Computed values

With DFT-r2SCAN, we obtain for a Cl-on-Te substitution (site 2 of 5) in SnGeSb2Te5 in Cm (1 in every 20 substituted) a lattice parameter along the a axis of 13.71 angstrom, a b lattice parameter of 6.217 angstrom, a length of lattice vector c of 9.736 angstrom, a mean dopant–neighbour distance over the 4 closest atoms of 3.154 angstrom and a lattice volume change on a per-atom basis of 0.318 %.
With DFT (LDA), we obtain for zinc-blende InSb in F-43m a lattice parameter along the a axis of 6.426 angstrom, a density ρ of 5.921 g cm⁻³, an average nearest-neighbor distance of 2.783 angstrom and a mean separation ⟨d⟩ between indium and its 4 closest neighbors of 2.783 angstrom. In the lab, InSb (F-43m) shows a = 6.479 Å (cubic) and a density of 5.775 g/cm³ (298 K).
Calculations on BiIn2SbTe6 in Cm with PBE+D3(BJ) yield a lattice parameter along the a axis of 19.85 angstrom, a b lattice parameter of 4.319 angstrom, a length of lattice vector c of 7.399 angstrom, a density ρ of 7.003 g cm⁻³, an average nearest-neighbor distance of 2.983 angstrom and a β (conventional cell) of 97.54 °.
With r2SCAN+rVV10, we obtain for a Sb-on-Te substitution (next to 3 Ge and 3 Sc) in Sc2Ge2Te5 in P-3m1 (Sb doping level: 20%) a lattice parameter along the a axis of 4.085 angstrom, a length of lattice vector c of 17.59 angstrom, a mean dopant–neighbour distance over the 6 closest atoms of 2.917 angstrom and a lattice volume change on a per-atom basis of -1.253 %.
Calculations on MgAgN in Pnma with DFT-PBEsol yield a lattice parameter along the a axis of 7.599 angstrom, a b lattice parameter of 3.568 angstrom, a length of lattice vector c of 5.714 angstrom, a density ρ of 6.267 g cm⁻³, an average nearest-neighbor distance of 2.244 angstrom and a separation of the closest pair of atoms of 2.208 angstrom.
With DFT-PBE, we obtain for BeZnO2 in Pmn2_1 (at a (001) biaxial strain of -2%, indices referred to the ordered structure's axes) a lattice parameter along the a axis of 2.878 angstrom, a b lattice parameter of 5.294 angstrom and a length of lattice vector c of 4.803 angstrom.
With DFT-PBE, we obtain for a Zn-on-Ga substitution (site 4 of 4) in Ga2AlAs3 in P1 (1 in every 8 substituted) a lattice parameter along the a axis of 4.053 angstrom, a b lattice parameter of 7.043 angstrom, a length of lattice vector c of 10.79 angstrom, a mean dopant–neighbour distance over the 4 closest atoms of 2.468 angstrom and a lattice volume change on a per-atom basis of -0.309 %.
Calculations on a Ni-on-Al substitution (next to 8 Al and 4 Ti) in TiGaAl in I-4m2 (1 in every 8 substituted) with DFT-PBE yield a lattice parameter along the a axis of 3.926 angstrom, a length of lattice vector c of 24.28 angstrom, a mean dopant–neighbour distance over the 12 closest atoms of 2.763 angstrom and a lattice volume change on a per-atom basis of -1.619 %.
With DFT-r2SCAN, we obtain for a Si-on-As substitution (site 2 of 3) in Ca2Be4As3P in P1 (1 in every 15 substituted) a lattice parameter along the a axis of 3.837 angstrom, a b lattice parameter of 6.638 angstrom, a length of lattice vector c of 7.788 angstrom, a mean dopant–neighbour distance over the 4 closest atoms of 2.276 angstrom and a lattice volume change on a per-atom basis of -0.102 %.
With DFT-r2SCAN, we obtain for A7 Sb a lattice parameter along the a axis of 4.345 angstrom, a length of lattice vector c of 11.56 angstrom, a density ρ of 6.420 g cm⁻³, an average nearest-neighbor distance of 2.928 angstrom and a separation of the closest pair of atoms of 2.928 angstrom. Measurements on it find a = 4.299, c = 11.25 Å (trigonal, hexagonal axes) and a density of 6684 kg/m³, or 6.684 g/cm³ (α, 293 K).
Calculations on Ti2CN in R-3m with DFT (LDA) yield a lattice parameter along the a axis of 2.983 angstrom, a length of lattice vector c of 14.64 angstrom, a density ρ of 5.377 g cm⁻³, an average nearest-neighbor distance of 2.109 angstrom and a separation of the closest pair of atoms of 2.108 angstrom.
With DFT-PBEsol, we obtain for a Ga-on-Si substitution in low quartz (SiO2) (Ga doping level: 11.1%) a lattice parameter along the a axis of 5.052 angstrom, a length of lattice vector c of 5.480 angstrom, a mean dopant–neighbour distance over the 4 closest atoms of 1.812 angstrom and a lattice volume change on a per-atom basis of 3.198 %.
With DFT-PBEsol, we obtain for an Al-on-Ni substitution in rammelsbergite (NiAs2) (Al doping level: 25%) a lattice parameter along the a axis of 4.786 angstrom, a b lattice parameter of 5.885 angstrom, a length of lattice vector c of 3.620 angstrom, a mean dopant–neighbour distance over the 6 closest atoms of 2.535 angstrom and a lattice volume change on a per-atom basis of 5.828 %.
Calculations on cubic BaSnO3 in Pm-3m with DFT-PBE yield a lattice parameter along the a axis of 4.179 angstrom. In experiments on it, a = 4.101 Å (cubic perovskite, powder, X-ray diffraction).
Calculations on Sc2AlInN4 in Cm with DFT-PBEsol yield a lattice parameter along the a axis of 10.39 angstrom, a b lattice parameter of 3.131 angstrom, a length of lattice vector c of 5.396 angstrom, a density ρ of 5.518 g cm⁻³, an average nearest-neighbor distance of 2.153 angstrom and a β (conventional cell) of 99.47 °.
With DFT-PBE, we obtain for SnCSi6 in R3m a lattice parameter along the a axis of 7.530 angstrom, a length of lattice vector c of 9.344 angstrom, a density ρ of 3.249 g cm⁻³, an average nearest-neighbor distance of 2.180 angstrom and a separation of the closest pair of atoms of 2.027 angstrom.
Calculations on alpha-LiSiNO with DFT-PBEsol yield a lattice parameter along the a axis of 5.197 angstrom, a b lattice parameter of 6.358 angstrom, a length of lattice vector c of 4.752 angstrom, a density ρ of 2.751 g cm⁻³, an average nearest-neighbor distance of 1.719 angstrom and a separation of the closest pair of atoms of 1.607 angstrom. Measurements on it find a = 5.199, b = 6.389, c = 4.74 Å (on the paper's own axes).
Calculations on Pb substituting for Sb (5-fold site) in LaPd2Sb2 in P4/nmm (12.5% Pb) with DFT-r2SCAN yield a lattice parameter along the a axis of 4.700 angstrom, a length of lattice vector c of 10.49 angstrom, a mean dopant–neighbour distance over the 5 closest atoms of 2.775 angstrom and a lattice volume change on a per-atom basis of 0.904 %.
Calculations on a Te-on-As substitution (site 1 of 3) in ordered GaP0.25As0.75 in R3m (Te doping level: 8.33%) with DFT-PBEsol yield a lattice parameter along the a axis of 4.000 angstrom, a length of lattice vector c of 39.17 angstrom, a mean dopant–neighbour distance over the 4 closest atoms of 2.670 angstrom and a lattice volume change on a per-atom basis of 2.781 %.
Calculations on ScTaGe4 in F222 with DFT-PBE yield a lattice parameter along the a axis of 5.180 angstrom, a b lattice parameter of 8.844 angstrom, a length of lattice vector c of 9.028 angstrom, a density ρ of 8.293 g cm⁻³, an average nearest-neighbor distance of 2.698 angstrom and a mean separation ⟨d⟩ between germanium and its 10 closest neighbors of 2.862 angstrom.
Calculations on zinc-blende GaP with DFT-PBEsol yield a lattice parameter along the a axis of 5.437 angstrom. When GaP (F-43m) is measured, a = 5.45 Å (zincblende, table headed low temperature).
Calculations on Ag substituting for Au in AuGaAl in I-4m2 (under +4.5% of biaxial strain in the (001) plane, 12.5% Ag) with DFT-PBEsol yield a lattice parameter along the a axis of 4.450 angstrom, a length of lattice vector c of 5.691 angstrom, a mean dopant–neighbour distance over the 8 closest atoms of 2.652 angstrom and a lattice volume change on a per-atom basis of 0.244 %.
Calculations on an Al-on-Si substitution in GeSi2N4 in I-42d (1 in every 8 substituted) with DFT-PBEsol yield a lattice parameter along the a axis of 6.582 angstrom, a length of lattice vector c of 6.666 angstrom, a mean dopant–neighbour distance over the 4 closest atoms of 1.859 angstrom and a lattice volume change on a per-atom basis of 1.575 %.
With PBE+D3(BJ), we obtain for a Sb-on-S substitution (next to 3 Re) in VReS4 in P-6m2 (Sb doping level: 6.25%) a lattice parameter along the a axis of 3.130 angstrom, a length of lattice vector c of 11.70 angstrom, a mean dopant–neighbour distance over the 3 closest atoms of 2.831 angstrom and a lattice volume change on a per-atom basis of 2.213 %.